Task: estimate the r²SCAN result for ZrGeTe$_3$ (Pnma, orthorhombic).
Answer: cell volume per atom 34 Å³/atom

Q: What does r²SCAN give for Pt$_8$Ce$_2$P (Amm2, orthorhombic) (remark: the magnetic order is undecided)?
A: The largest atomic magnetic moment is 0.91 μ_B, the J$_s$ is 0.11 T, the magnitude of the spin polarization at the Fermi level is 45 % and the energy of the lowest non-ferromagnetic order relative to the ferromagnetic state is 1 meV per magnetic atom.

Q: What does AMSET without the carriers' screening of phonons (r2SCAN's bands fitted to HSE06's, with spin-orbit coupling) give for Sr$_3$P$_2$ (I$\bar{4}$2d, tetragonal)?
A: The fraction of hole scattering due to polar phonons in the pure crystal at 600 K is 97 %, the best-to-worst-axis S²σ ratio at 600 K from AMSET, at the hole concentration that maximises the best-axis S²σ is 4.9, the maximum p-type power factor along the best axis at 600 K from AMSET is 4.6 μW/(cm K²), the AMSET-predicted p-type electrical conductivity at a carrier density of 10¹⁹ cm⁻³ and T = 600 K is 8 S/cm and the μ$_p$ from AMSET at 600 K and 10¹⁹ holes/cm³ is 5 cm2/V·s.

Task: estimate the r2SCAN+rVV10 result for Bi$_2$CuZr$_6$ (P$\bar{6}$2m, hexagonal).
Answer: cell volume per atom 22 Å³/atom

Task: estimate the r²SCAN result for a (01$\bar{1}$5)-oriented GaCo$_4$Fe$_3$ surface (R$\bar{3}$m, rhombohedral).
Answer: work function 4.3 eV

Q: What does r²SCAN give for In2GeS4 (C2/m)?
A: The K$_0$ is 58 GPa.

Q: What does r2SCAN+rVV10, for one domain at 0 K give for Ga$_2$TeS$_2$ (I4$_1$md, tetragonal)?
A: The magnitude of the longitudinal piezoelectric coefficient d$_{33}$ along c is 2.6 pC/N.

Q: What does phonons at Γ and the response to a field (r2SCAN) give for Mg2Sn2As3P (C2)?
A: The low-frequency dielectric constant used as input to AMSET is 11.7 and the effective PO phonon energy ħω_PO is 34 meV.

Task: estimate the r²SCAN result for Cu$_2$B$_2$TeS$_3$ (C2, monoclinic).
Answer: mass density 4.90 g/cm³, decomposition energy ΔE$_d$ (compound minus competing phases) 119 meV atom⁻¹ and energy of cohesion 4.15 eV/atom

Task: estimate the r2SCAN+D4 result for Zr3Se (P42/n).
Answer: second-largest principal plasma energy ħω_p as a fraction of the largest 1 and solar absorptance α$_s$ (flat surface) 41 %

In experiments on ScLaO3 (Pnma), the refractive index is 2.11 (film, ellipsometry at 400 nm).
Task: estimate the an independent-particle absorption spectrum (r2SCAN, shifted to HSE06's gap) result for orthorhombic ScLaO$_3$ (Pnma, orthorhombic).
Answer: calculated absorption onset relative to the band gap 0.18 eV, Δn(589 nm) 0.037 and n at 589 nm 2.08

Task: estimate the HSE06 with spin-orbit coupling where it matters, at 300 K result for Sc$_2$Ba$_2$O$_5$ (Pbam, orthorhombic).
Answer: m*$_{DOS}$,e (HSE06) 1.09 m₀

Task: estimate the r²SCAN result for a (221)-oriented Sn$_3$In$_2$Pr$_3$ surface (Cmcm, orthorhombic).
Answer: surface energy γ 0.9 J m-2

Q: What does r2SCANh give for Sn$_2$Mg$_2$AsP$_3$ (C2, monoclinic)?
A: The cell volume per atom is 25 Å³/atom.

Task: estimate the isotropic Eliashberg theory in PBEsol result for B2 CdY.
Answer: superconducting critical temperature T$_c$ from the isotropic Eliashberg equations 0.2 K

Task: estimate the HSE06, on the structure from r2SCAN+rVV10 result for Ti$_2$CaO$_5$ (Pmmn, orthorhombic).
Answer: high-frequency dielectric constant (HSE06) 3.78

Q: What does r²SCAN give for cubic Al<sub>8</sub>BiP<sub>7</sub> (F-43m)?
A: The electronic part of the relative permittivity at the r²SCAN level is 8.03.

Task: estimate the DD-r2SCANH with spin-orbit coupling result for WZrLi$_2$O$_6$ (R3, rhombohedral).
Answer: calculated band gap 5.3 eV

Q: What does strained cells' stresses (r2SCAN+rVV10) give for Zn$_2$TeS (Cm, monoclinic)?
A: The longitudinal elastic constant supplied to AMSET is 103 GPa.

Q: What does HSE give for CaAs$_2$ (I4$_1$22, tetragonal)?
A: The calculated min. direct gap is 0.88 eV.

Q: What does r2SCAN+rVV10 give for ScY$_3$S$_6$ (P2$_1$/m, monoclinic)?
A: The cell volume per atom is 22 Å³/atom.

Task: estimate the r²SCAN result for CrNiO$_4$ (Cmcm, orthorhombic).
Answer: largest atomic magnetic moment 1.57 μ_B, J$_s$ 0.00 T and energy of the lowest non-ferromagnetic order relative to the ferromagnetic state -15 meV per magnetic atom

Q: What does r2SCAN+rVV10 give for W$_2$N (P6$_3$/mmc, hexagonal)?
A: The Λ at κ$_{cum}$/κ$_L$ = 0.5 (r2SCAN phonon BTE, 300 K) is 143.5 nm and the four-phonon contribution to the total scattering rate of heat-carrying phonons at 300 K (BTE, r2SCAN) is 8.1 %.

Task: estimate the r2SCAN+rVV10 result for TiTaMo (C2/m).
Answer: mass density 10.85 g/cm³, decomposition energy ΔE$_d$ (compound minus competing phases) 10 meV atom⁻¹, energy of cohesion 6.54 eV/atom and Fermi-level density of states 0.90 per eV per atom